First-principles data

1. ScPtPd2 (P4/mmm): PBEsol (remark: without LO-TO splitting) highest optical phonon frequency at Γ 222 cm^-1
2. body-centered cubic Nb, under biaxial strain of +0.8% in the (110) plane: MACE-MPA-0 (machine-learned potential) volume 18 Å^3/atom [expt.: unstrained Nb (Im-3m): volume 18.56 Å³/atom (diffraction)]
3. SnTe2 (P63mc, no. 186): HSE06 DOS near EF (about ±0.2 eV) 0.219 states/eV per atom
4. Al2Te3 (I41md): mBJ+SOC hole effective mass (harmonic mean over directions) 0.483 mₑ